Computed values

DFT (PBEsol) run on InAl2As2Sb [P3m1] finished: formation energy per atom = -0.2 eV/atom
DFT (PBEsol) run on La-Sc-Hf compound La2ScHf [Pmm2] finished: computed band gap = 0.0 eV
DFT (PBE) run on Hg2ZnTe3 [C2], -1% biaxial strain in the (001) plane finished: V/N = 31 Å³/atom
DFT (PBEsol) run on Sn2GeMgO4, 2D sheet, uniaxial strain of +1.6% parallel to the shortest primitive vector (remark: doubtful) finished: valence band maximum below the vacuum level = 4.6 eV
PET-MAD-S 1.6+D3(BJ) (machine-learned potential) run on aluminum hydride AlH3 [R-3c] finished: lowest Γ-point phonon frequency excluding acoustic modes (imaginary reported as negative) = 310.9 1/cm
DFT-LDA run on Hf2NbCr2N5 [R3m] finished: N(E) within ~0.2 eV of E_F = 0.469 states/eV per atom, spin polarization near the Fermi level = 14.16 %, highest spin moment of any atom = 1.895 μ_B
DFT (PBEsol) run on Sr2ZrHfO6 [Amm2], at 2 GPa finished: V/N = 14 Å³/atom
hybrid DFT (HSE06) run on Cs2Pb2Br3I3 [Pmmm] finished: computed direct gap E_g,dir = 2.080 eV [measured: Cs2Pb2Br3I3 (alloy, Pnma): band gap = 2.17 eV (film, 295 K, optical absorption)]
GW (G0W0@PBEsol) run on zinc blende AlP, biaxially strained by +0.75% in the (001) plane finished: computed band gap = 2.2 eV [measured: unstrained AlP (F-43m): band gap = 2.45 eV (300 K, indirect)]
LAK run on Na2CdSiO4 [C222_1] (remark: doubtful: it includes the strain energy of another functional's geometry) finished: formation energy per atom = -2.3 eV/atom
DFT (PBE) run on Nb-Mo-Co-Ag compound Nb3Mo3CoAg [R3], biaxially strained by +1.5% in the (0001) plane finished: net magnetization = 0.2 μ_B/atom
PET-OMat-S (machine-learned potential) run on Pd-Ag compound PdAg3 [Cmmm] finished: formation energy per atom = -0.1 eV/atom
DFT (PBEsol) run on bct Sn [I4/mmm] finished: V/N = 26 Å³/atom [measured: volume = 29.51 Å³/atom (diffraction)]
DFT (PBE) run on In2GeSiO7 [Cm] finished: distance from germanium to the closest atom in its first coordination shell = 1.754 angstrom, longest Ge–X distance (X = first-shell neighbor) = 1.772 angstrom
DFT (PBEsol) run on tantalum niobium carbide TaNbC [P3m1], biaxially strained by -3% in the (11-20) plane finished: cell length a = 3.049 angstrom, lattice constant c = 4.786 angstrom, density = 12.02 g/cm³, ⟨d_NN⟩ = 2.122 angstrom, distance from tantalum to the closest atom in its first coordination shell = 2.120 angstrom, longest Ta–X distance (X = first-shell neighbor) = 2.174 angstrom
GFN1-xTB (tight binding) run on GaB3N3P [Pmm2], under an applied pressure of 2 GPa finished: V/N = 11 Å³/atom